When ScLuSe₂ (P4/mmm, no. 123) is calculated with HISS+SOC, the volume per atom is 21.1 Å^3/atom.
When CdAg₂O₄ (I4₁/a, no. 88) is calculated with r²SCAN, the volume per atom is 12.4 Å^3/atom.
We ran rVV10 on SeICl (P1) and found that its theoretical Eg is 0.56 eV.
When Sc₃Se₂Te₂ (C2/m, no. 12) is calculated with r²SCAN, the formation energy is -1.70 eV per atom.
We ran r²SCAN on Na2CdGeSe3S (Cm) and found that its mh* (harmonic average over directions) is 0.863 m₀, its Voigt–Reuss–Hill shear modulus is 11.61 GPa, its isotropic Young's modulus in the Voigt–Reuss–Hill (VRH) scheme is 30.62 GPa, its maximum zone-centre phonon frequency ω_max of the modelled cell is 369.7 cm^-1, its energy of mixing ΔE_mix (reference states: Na₂CdGeSe₄ and Na₂CdGeS₄, both in space group I4̄2m) is 1.777 meV/atom and its VRH Poisson's ratio is 0.319.
When PtHfZr (P4/nmm, no. 129) (lattice parameters set to ZrTiPt values) is calculated with PET-OMat-S (machine-learned potential), the min. optical phonon freq. at Γ (imag. as negative) is 81.22 cm^-1.
When In₃SbP₃As (Amm2, no. 38) is calculated with r²SCAN, the min. optical phonon freq. at Γ (imag. as negative) is 15.83 cm^-1.
We ran SevenNet-0 (machine-learned potential) on Mg₂SiSe₄ (Fd3̄m, no. 227) and found that its formation energy is -0.81 eV per atom.
When ZnGeP₂ (I4̄2d, no. 122) (lattice parameters set to ZnGeAs₂ values) is calculated with HSE06, the min. optical phonon freq. at Γ (imag. as negative) is 100.8 cm^-1.
When Ti2Sn3S4Se6 (P3m1) is calculated with rVV10, the min. optical phonon freq. at Γ (imag. as negative) is -79.47 cm^-1.
When CuTi₃ (P4/mmm, no. 123) is calculated with LDA (remark: doubtful: it includes the strain energy of another functional's geometry), the formation energy is -0.05 eV per atom.
We ran SCAN+rVV10 on InZnAuY (F4̄3m, no. 216) and found that its DOS within ~0.2 eV of EF is 0.284 states/eV per atom and its mean Fermi speed is 10.28 10⁵ m/s.
We ran TASK on orthorhombic CuGeO₃ (under uniaxial strain of -1.5% in the [010] direction, other dimensions fixed) (remark: not the ground state) and found that its maximum local spin moment is 0.704 μB.
We ran optB88-vdW on NiPt₂CoSi₂ (R3m, no. 160) and found that its formation energy is -0.43 eV per atom.
When VRu₄HfN₆ (P3m1, no. 156) is calculated with r²SCAN, the DOS within ~0.4 eV of EF is 0.476 states/eV per atom.
As measured, unstrained Sc2Si2O7 (C2/m) has a volume of 11.47 Å³/atom (diffraction). When pyrochlore Sc2Si2O7 (Fd-3m) (-3% biaxial strain in the (111) plane) is calculated with PBEsol, the volume per atom is 8.8 Å^3/atom.